DFT results

crystal; space group; system; measured; method; result
ZnRhF5; C2/c; -; -; r2SCAN; "calculated density 5.10 g cm⁻³; energy relative to the most stable decomposition products 79 meV per atom; atomization energy per atom 3.68 eV atom⁻¹"
ilmenite CdO3Ti; -; -; -; r2SCAN; magnetic moment 0.00 μ_B/atom
CO2W2(0001) surface; R-3m, no. 166; -; -; r2SCAN; vacuum work function 7.06 eV
B2Bi2O12Si3; I2_13, no. 199; -; -; r2SCAN; ΔH_f -2.41 eV atom⁻¹
OsPtSi; Pnma; -; -; r2SCAN; ΔH_f -0.33 eV atom⁻¹
As4KNi4Y; P4/mmm, no. 123; -; -; r2SCAN; "calculated density 6.09 g cm⁻³; atomization energy per atom 4.13 eV atom⁻¹; total density of states (TDOS) at E_F 0.49 per eV per atom"
Nb2CN; R-3m; -; -; PBE; "calculated density 7.90 g cm⁻³; energy relative to the most stable decomposition products 56 meV per atom; atomization energy per atom 7.58 eV atom⁻¹; total density of states (TDOS) at E_F 0.31 per eV per atom"
Na2Zn3PdCl12; P-31m; -; -; HSE06; calculated electronic band gap 2.94 eV
YAsSe; P4/nmm; (001) surface; -; r²SCAN+rVV10; surface energy per unit area 0.54 J/m²
Na2SnCl6; P-31m; -; -; r²SCAN+rVV10; magnetic moment 0.00 μ_B/atom
CdBr2; R-3m; -; CdBr2 (hexagonal): formation enthalpy -316 kJ/mol (298 K); HSE06+D3; ΔH_f -0.99 eV atom⁻¹
+1%-strained Si(111) with a mixed 2:1 H/Br termination; -; -; -; PBEsol; energy change upon grafting -0.255 eV per site
Cl6Na3Rh; P-31c, no. 163; -; -; HSE06; calculated electronic band gap 3.62 eV
Cu2O4SiTl2; C2/c, no. 15; -; -; r²SCAN+rVV10; ΔH_f -1.41 eV atom⁻¹
Ge: germanium with 1 B and 1 N added, and 3 Ge removed, in charge state −1, structure 8283a1; -; -; -; our DFT code (PBEsol); relative energy (starting structure = 0) 0.44 eV
F4NaY; P4/mmm, no. 123; -; F4NaY (alloy, P-6): formation enthalpy -2311 kJ/mol (298 K, oxide melt solution calorimetry); r2SCAN; ΔH_f -4.00 eV atom⁻¹
P4Rb6S16Sr3; I-4c2, no. 120; -; -; r²SCAN+rVV10; magnetic moment 0.00 μ_B/atom
Tl2MgS2; Ibam; (010) surface; -; r²SCAN+rVV10; surface energy per unit area 0.26 J/m²
HLiO; P4/nmm, no. 129; -; formation enthalpy -487.2 kJ/mol (tetragonal, 298 K); r2SCAN; ΔH_f -1.64 eV atom⁻¹
Mg2Rh4Ge2H; C2/m; no spin; -; r2SCAN; V/N 12.9 Å³/atom
P-doped ZnTe (10^18 cm⁻³) grown at 900 °C with an anion share of 0.6; -; -; -; VASP (PBEsol with hybrid band edges); "log₁₀ of the valence-band hole concentration in cm⁻³ 17.87; E_A − E_V 0.0447 eV; compensating charge density (log10 of the value in cm⁻³) 14.24; supersaturation expressed as a chemical potential difference -0.395 eV"
H–Si–CH2–Si(O)–PH2 surface dimer (ε = −1%); -; -; -; PBE; "strain and steric energy 1.35 eV per dimer; IE 4.45 eV"
Ba3CuNi; P-6m2, no. 187; -; -; r²SCAN+rVV10; V/N 38.7 Å³/atom
O2Sn; P4_2/nmc, no. 137; -; -; HSE06+D3; magnetic moment 0.00 μ_B/atom